Simulation summary

With PBE+D3(BJ), we obtain for a sheet of InGaSeTe (space group R3m, No. 160) (2-layer-thick film) a mean nearest-neighbour (NN) spacing of 2.647 Å, a height difference Δz between the highest and lowest atoms of 13.50 Å and an average interlayer distance d of 8.299 Å. With PW91, we obtain for substitutional Cl on the N site (Cl(N)) (site 2 of 2) in Hf5CN4 (space group Immm, No. 71) (Cl doping level: 12.5%) a near-Fermi-level density of states (DOS, window half-width ≈ 0.4 eV) of 0.285 states/eV per atom. With LDA, we obtain for substitutional Fe on the Mo site (Fe(Mo)) (site 2 of 3) in ZrMo3Te8 (space group Pm, No. 6) (1/6 substitution) (remark: doubtful: it includes the strain energy of another functional's geometry) a ΔE_sub of 1.16 eV. Calculations on substitutional Hg on the Al site (Hg(Al)) in In2AlAs3 (space group I-4m2, No. 119) (1/5 substitution) with PBE yield a theoretical occupied-unoccupied gap of 0.000 eV. With PBE+D3(BJ), we obtain for a sheet of PdTa2S3Se3 (space group Cm, No. 8) (2-layer-thick film) a mean nearest-neighbour (NN) spacing of 2.452 Å, a height difference Δz between the highest and lowest atoms of 9.727 Å and an average interlayer distance d of 5.945 Å. Calculations on TiAlC2 (space group R-3m, No. 166) with PBE yield a lattice parameter a of 3.076 Å and a lattice parameter c of 14.68 Å. Calculations on a sheet of InS (space group P6_3/mmc, No. 194) (2-layer-thick film) with HSE06@PBE yield an electron affinity (EA) of 4.49 eV. With r2SCAN, we obtain for Si7Ge (space group R3, No. 146) a near-Fermi-level density of states (DOS, window half-width ≈ 0.4 eV) of 0.077 states/eV per atom. Calculations on the (11-20) face of wurtzite AlP (space group P6_3mc, No. 186) (9.7 Å slab) with PBEsol yield an electron affinity (EA) of 4.01 eV. Calculations on a sheet of WS2 with LDA yield an electron affinity (EA) of 4.09 eV. Calculations on the (11-20) face of MgAl2N2 (space group R-3m, No. 166) (7.6 Å slab) with LDA yield an electron affinity (EA) of 3.52 eV. With MACE-MPA-0 (machine-learned potential), we obtain for the (001) face of Ga2Al2SiO8 (space group C2/m, No. 12) (22.3 Å slab) a surface energy σ of 1.38 J/m^2. Calculations on PbGeTi2O6 (space group I4mm) with PBE yield a ρ of 5.607 g/cc, a mean nearest-neighbour (NN) spacing of 1.954 Å, a lattice parameter a of 5.357 Å, a lattice parameter c of 9.732 Å, an avg. distance from Pb to its 4 NNs of 2.552 Å and an avg. distance from Ge to its 4 NNs of 2.146 Å. Calculations on the (010) face of Pd4Co2Si3 (space group Amm2, No. 38) (5.2 Å slab) with PBEsol yield a net magnetization of 0.17 μ_B/atom. Calculations on SnSi2Ge3 (space group Cm, No. 8) with GFN1-xTB (tight binding) yield a volume per atom of 24.4 Å^3/atom. With PBE, we obtain for TiPN3 (space group Amm2) a theoretical max. energy gap near EF of 0.589 eV and a theoretical occupied-unoccupied gap of 0.589 eV. Calculations on the (11-20) face of In5PAs4 (space group R3m, No. 160) (6.5 Å slab) with SevenNet-l3i5 (machine-learned potential) yield a surface energy σ of 0.46 J/m^2. With PBE+D3(BJ), we obtain for tetragonal BiOCl (space group P4/nmm, No. 129) a volume per atom of 18.6 Å^3/atom. When BiOCl (P4/nmm) is measured, the volume is 18.59 Å³/atom (diffraction). Calculations on the (100) face of NiCu4 (space group C2/m, No. 12) (7.1 Å slab) with r2SCAN yield a near-Fermi-level density of states (DOS, window half-width ≈ 0.2 eV) of 0.486 states/eV per atom. With PBEsol, we obtain for the (110) face of NiO (space group Fm-3m, No. 225) (8.7 Å slab) (remark: not the ground state; doubtful) a net magnetization of 0.16 μ_B/atom. Calculations on cubic CdS (space group F-43m, No. 216) with PBEsol yield an isotropic aggregate VP of 4.195 km/s, a shear sound speed (polycrystalline) of 1.897 km/s and a θD from elastic constants of 218.3 K. Measurements on CdS (P63mc) find a longitudinal speed of sound of 4.47 km/s and a transverse speed of sound of 1.76 km/s. Measurements on CdS (wurtzite, P63mc) find a Debye temperature of 219 K (0 K). Calculations on a neutral vacant Ti site (Vac(Ti)) in TiSi2O6 (space group C222, No. 21) (cell size N_atoms = 36) with PBE yield a net spin magnetisation per cell of 4 μB and a largest on-site spin moment of 0.514 μB. Calculations on alpha-PbO2-type SnO2 with PBEsol yield a volume per atom of 12.0 Å^3/atom. In the lab, SnO2 (P42/mnm) shows a volume of 11.92 Å³/atom (diffraction). With LDA, we obtain for the (100) surface of TiNbO4 (space group Cmmm) (9.9 Å film) a surface energy σ of 1.17 J/m^2. Calculations on PtBi2 (space group I4/mmm) with MACE-MPA-0 (machine-learned potential) yield a volume per atom of 25.9 Å^3/atom. Experiment gives PtBi2 (Pa-3) a volume of 25.08 Å³/atom (diffraction). With PBEsol, we obtain for CsAg2Cl2Br (space group P21/m) a theoretical band gap Eg of 1.93 eV. With r2SCAN, we obtain for Bi substituting for V (site 2 of 2) in VSiC2 (space group P3m1) (12.5% Bi) a near-Fermi-level density of states (DOS, window half-width ≈ 0.4 eV) of 0.362 states/eV per atom. With PET-OMat-S+D3(BJ) (machine-learned potential), we obtain for cubic perovskite RbMnF3 (remark: not the ground state) a bulk modulus B0 of 61 GPa. Experiment gives it a bulk modulus of 67 GPa (from the measured elastic constants of Rousseau et al. 1974). With PBE, we obtain for substitutional Sn on the As site (Sn(As)) (next to 4 Al) in InGa2Al2As5 (space group R3m, No. 160) (1/20 substitution) (remark: doubtful) a net spin magnetisation per cell of 0.478 μB and a largest on-site spin moment of 0.188 μB. With PET-MAD-S 1.6 (machine-learned potential), we obtain for In4Sb3As (space group I-42m, No. 121) (remark: doubtful: the cell and its end members may not have kept one structure) a ΔE_mix vs. I-4m2 InSb and I-4m2 InAs of 2.148 meV atom⁻¹. With PBEsol, we obtain for CoSe (space group P6_3/mmc, No. 194) a ΔHf of -0.21 eV/atom. In experiments on CoSe (P63/mmc), the formation enthalpy is -14.6 kcal/mol, or -0.317 eV/atom (298 K). Calculations on the (11-20) surface of TaNbC (space group P3m1) (4.7 Å film) with PBE yield an E_vac − EF of 3.53 eV.